Simulation summary

compound	space group	case	functional	remark	result	experiment
tetragonal Tl2SrI4	I4/mmm, no. 139	-	r2SCAN+rVV10	-	atomic volume 39.5 Å3/atom	-
orthorhombic Be(OH)F	Pmn21, no. 31	-	hybrid DFT (HSE06)	-	calculated bandgap energy 7.89 eV	-
GeF2	P212121	-	DFT (r2SCAN)	-	electron DOS mass 2.62 m_e; lightest principal electron mass 0.83 m_e; effective electron mass m_n* in the direction of largest mass 3.12 m_e; splitting between the lowest and next conduction bands at the conduction band minimum 0.26 eV; density of states effective mass of holes m_dh 2.11 m_e; minimum eigenvalue of the hole effective-mass tensor 1.92 m_e	-
orthorhombic AlSnO(BO3)	Pnma, no. 62	-	the Bethe-Salpeter equation (on r2SCAN's bands)	-	S_1 exciton binding energy (BSE) 0.483 eV; energy separation from S_1 to the first bright excitonic state 235 meV; splitting between the lowest singlet and the first non-dark singlet 235 meV; total oscillator strength of the lowest bright exciton 4.94 per nm³; oscillator strength of the first bright exciton along its strongest polarization direction 14.8 per nm³; singlet–triplet energy gap ΔE_ST 492.4 meV	-
trigonal Sn3TeI2Br2	P-3m1, no. 164	-	r2SCAN+rVV10	-	calculated bandgap energy 1.28 eV	-
orthorhombic KInGeTe4	I222, no. 23	element: In	PET-OMAD, harmonic (on a structure that the potential relaxed and DFT didn't)	-	frequency of the softest zone-centre optic mode with a machine-learning interatomic potential (negative when imaginary) 11 cm-1; maximum phonon frequency at Γ from a machine-learned interatomic potential (no NAC) 225 cm-1; MLIP-predicted frequency of the softest cell-doubling mode (negative for an unstable mode) 13 cm-1; frequency of the most unstable phonon mode with a machine-learned interatomic potential (negative, or 0 if all modes are stable) 0 cm-1; highest phonon frequency from a machine-learned interatomic potential 231 cm-1; ⟨ω_ph⟩ (ML potential) 104 cm-1	-
orthorhombic TaH	Cccm, no. 66	-	DFT (r2SCAN)	-	electrical resistivity of a square nanowire 8 nm wide at 300 K (r2SCAN) 20.8 μΩ cm	-
Rh2S3	R-3c	temperature: 300	Boltzmann equation in r2SCAN	-	average lattice thermal conductivity at 300 K (r2SCAN) 25.8 W/m·K	-
tetragonal YPd2Si2	I4/mmm, no. 139	-	DFT (r2SCAN)	-	planar-surface α_s 39 %; negative of the ratio of the real to the imaginary part of the permittivity at 633 nm 0.49; 633 nm reflectivity 59 %; visible light transmittance of a film 10 nm thick 43 %	-
orthorhombic TiO(SeO4)	P212121, no. 19	-	r2SCAN+rVV10	-	net magnetic moment μ 0.00 μ_B/atom	-
orthorhombic ThCrB4	Pbam, no. 55	-	DFT (r2SCAN)	-	ΔH_f -0.57 eV/atom	-
Rh2O3(II)-type In2O3	-	-	DFT (r2SCAN)	-	ΔH_f -1.81 eV/atom	In2O3 (cubic, Ia-3): formation enthalpy -925.79 kJ/mol (298.15 K)
orthorhombic BeGeN2	Pmc21, no. 26	-	an optimally tuned hybrid with spin-orbit coupling	-	calculated bandgap energy 5.40 eV	band gap 4.9 eV (powder, diffuse reflectance)
rhombohedral NaCu3O2	R-3m, no. 166	-	DFT (r2SCAN)	without LO-TO splitting	highest Γ-point phonon frequency 646 cm-1	-
tetragonal ThNBr	P4/nmm, no. 129	-	rev-vdW-DF2	-	atomic volume 21.1 Å3/atom	-
rhombohedral Be4AlAsSe4	R3m, no. 160	-	r2SCAN+rVV10	-	atomic volume 18.3 Å3/atom	-
SrNbO3	I4/mcm	-	DFT (r2SCAN)	-	calculated density 5.79 g/cm^3; decomposition energy (negative if stable) 1 meV atom⁻¹; cohesive energy of the solid 6.44 eV/atom; Fermi-level density of states 0.25 per eV per atom	-
trigonal ScI2	P-3m1, no. 164	-	r2SCAN+rVV10	the magnetic order is undecided	net magnetic moment μ 0.00 μ_B/atom	-
Zr3CTe	Cmcm	-	DFT (r2SCAN)	-	planar-surface α_s 45 %; negative of the ratio of the real to the imaginary part of the permittivity at 633 nm 0.07; 633 nm reflectivity 53 %; visible light transmittance of a 10 nm thick film 31 %	-
pyrite-type RhSe2	Pa-3	-	DFT (r2SCAN)	-	calculated density 7.83 g/cm^3; decomposition energy (negative if stable) 62 meV atom⁻¹; cohesive energy of the solid 3.95 eV/atom; Fermi-level density of states 0.74 per eV per atom	density 8.03 g/cm³ (pyrite, powder, experimental density)
hexagonal Ta2AuC	P63/mmc, no. 194	-	DFT (r2SCAN)	-	Drude plasma frequency calculated with r2SCAN 5.49 eV; electrical resistivity of a square nanowire 8 nm wide at 300 K (r2SCAN) 28.8 μΩ cm; r2SCAN electron-phonon resistivity at 77 K in the Ziman approximation 3.39 μΩ cm; temperature coefficient of the phonon-limited resistivity at 300 K 0.38 % per K; electron transport lifetime τ_tr at 300 K (Drude model, r2SCAN) 8.2 fs; resistivity anisotropy ρ_max/ρ_min (r2SCAN) 1.2	-
trigonal LiSi7S	P-3m1, no. 164	-	G0W0@r2SCAN	-	calculated direct QP gap (G₀W₀+SOC) 2.25 eV; calculated offset of the smallest direct gap above the band gap in G0W0 with SOC 0.79 eV	-
Al(IO3)2F	P4bm	-	hybrid DFT (HSE06)	-	calculated lowest direct bandgap 4.72 eV	-
cubic YMg2	Fd-3m, no. 227	-	PBEsol with the coupling to phonons	-	electronic specific heat coefficient γ 12.13 mJ/(mol K²)	-
monoclinic Hg5Re2O10	P21/c, no. 14	-	r2SCAN+rVV10	-	hole effective mass in the heaviest direction 3.44 m_e; splitting between the top two valence bands at the VBM 0.23 eV; minimum energy separation to the next conduction band for states near the CBM 1.25 eV; smallest separation ΔE_min to the next band for near-edge hole states 0.00 eV; energy of the lowest opposite-spin conduction state above the conduction band minimum 0.00 eV; depth of the highest opposite-spin valence state below the valence band maximum 0.00 eV	-
monoclinic IrPoI	C2/m, no. 12	-	r2SCAN+rVV10	-	calculated density 10.16 g/cm^3; decomposition energy (negative if stable) 56 meV atom⁻¹; cohesive energy of the solid 3.91 eV/atom	-
rhombohedral YInO3	R-3, no. 148	-	DFT (r2SCAN)	-	conduction-band effective mass 0.40 m_e	-
orthorhombic RbLiHfF6	Pnma, no. 62	-	DFT (r2SCAN)	-	calculated density 4.51 g/cm^3; decomposition energy (negative if stable) 14 meV atom⁻¹; cohesive energy of the solid 5.25 eV/atom	-
MgAuIn	F-43m	-	r2SCAN, from the optical spectrum	-	plasma frequency of the conduction electrons 7.63 eV	-
Ti2CS	P63/mmc	-	isotropic Eliashberg theory in PBEsol	-	T_c (isotropic Migdal–Eliashberg) 0.0 K	-
GaGeTe	R-3m	temperature: 600	a constant relaxation time in PBEsol with spin-orbit coupling	-	Seebeck coefficient α (no doping, 600 K) -81 uV/K	-
rhombohedral CsNa(BF4)2	R-3, no. 148	-	DFT (r2SCAN)	-	static relative permittivity 4.2	-